First-principles data

* orthorhombic Cu2O5Sc2 [Pna2_1]: r2SCAN meta-GGA average volume per atom 11.2 Å3/atom; vs lab value: volume = 11.26 Å³/atom (diffraction)
* Mg0.75Cr0.25O [Fm-3m], random solid solution: r2SCAN meta-GGA (remark: The cell didn't keep the structure that is given, since it was strained by 5%, so its values are those of a distorted form) average volume per atom 9.7 Å3/atom
* CaSnO3 [R-3]: r2SCAN meta-GGA average volume per atom 13.4 Å3/atom; vs lab value: volume = 13.29 Å³/atom (diffraction)
* Cr0.25Zr0.75B2 [P6/mmm], random alloy: r2SCAN meta-GGA average volume per atom 9.8 Å3/atom
* Cu2Zn0.667Mg0.333SiSe4 [Pmn2_1], random solid solution: r2SCAN meta-GGA average volume per atom 21.4 Å3/atom
* As2Te1.111Se1.889 [C2/m], random solid solution: r²SCAN+rVV10 average volume per atom 26.4 Å3/atom
* Cu3As0.625Sb0.375Se4 [I-42m], random solid solution: r2SCAN meta-GGA average volume per atom 21.9 Å3/atom
* MgTaBiO6 [P4_2/mnm], random solid solution: r2SCAN meta-GGA average volume per atom 12.1 Å3/atom
* monoclinic As2O8Zn3 [P2_1/c]: r2SCAN meta-GGA average volume per atom 13.2 Å3/atom; vs lab value: volume = 13.25 Å³/atom (diffraction)
* Hg0.636Mg0.364S [F-43m], random solid solution: r²SCAN+rVV10 average volume per atom 24.4 Å3/atom
* monoclinic Cu3Ni4Pd [P2/c]: r2SCAN meta-GGA average volume per atom 11.5 Å3/atom
* Cr0.5Nb1.5GaC [P6_3/mmc], random solid solution: r2SCAN meta-GGA average volume per atom 13.9 Å3/atom
* Ti0.75Sc0.25Au4 [I4/m], random solid solution: r2SCAN meta-GGA average volume per atom 17.1 Å3/atom
* Mg1.238Mn0.762Si [Fm-3m], random solid solution: r2SCAN meta-GGA average volume per atom 19.6 Å3/atom
* Ti2.5Zr2.5Ge3 [P6_3/mcm], random solid solution: r2SCAN meta-GGA average volume per atom 18.0 Å3/atom
* Au0.492Ag0.508 [Fm-3m], random alloy: r2SCAN meta-GGA average volume per atom 17.4 Å3/atom
* Cu0.75Ag0.25InTe2 [I-42d], random solid solution: r²SCAN+rVV10 average volume per atom 30.7 Å3/atom
* hexagonal InSe2Ta [P-6m2]: r2SCAN meta-GGA average volume per atom 23.9 Å3/atom
* hexagonal Ag2F6Hf [P-62m]: r2SCAN meta-GGA average volume per atom 12.4 Å3/atom
* orthorhombic La2O4SeSi [Pbcm]: r2SCAN meta-GGA average volume per atom 16.2 Å3/atom
* AgAlTe1.25S0.75 [I-42d], random solid solution: r²SCAN+rVV10 average volume per atom 26.4 Å3/atom
* V0.5La0.5Pd3 [Pm-3m], random solid solution: r2SCAN meta-GGA average volume per atom 16.6 Å3/atom
* Bi1.5As0.5S3 [Pnma], random alloy: r²SCAN+rVV10 average volume per atom 24.7 Å3/atom
* ordered inverse spinel Mg2O4Ti: r2SCAN meta-GGA average volume per atom 10.7 Å3/atom
* Ga1.5Al0.5Se3 [Cc], random solid solution: r2SCAN meta-GGA average volume per atom 25.2 Å3/atom
* monoclinic MnO12V5 [C2]: r2SCAN meta-GGA average volume per atom 13.4 Å3/atom
* ZnSnAs0.5P1.5 [I-42d], random solid solution: r²SCAN+rVV10 average volume per atom 23.0 Å3/atom
* cubic CeSn3 [Pm-3m]: r2SCAN meta-GGA average volume per atom 26.6 Å3/atom; vs lab value: volume = 26.14 Å³/atom (diffraction)
* Ni1.5Fe0.5GeO4 [Fd-3m], random solid solution: r²SCAN+U average volume per atom 10.2 Å3/atom
* monoclinic O2Zr [P2_1/c]: r2SCAN meta-GGA average volume per atom 11.8 Å3/atom; vs lab value: volume = 11.74 Å³/atom (diffraction)
* tetragonal Te4Ti [P4/mcc]: r²SCAN+rVV10 average volume per atom 29.3 Å3/atom
* Ge0.929Hf0.071O2 [P4_2/mnm], random solid solution: r2SCAN meta-GGA average volume per atom 9.5 Å3/atom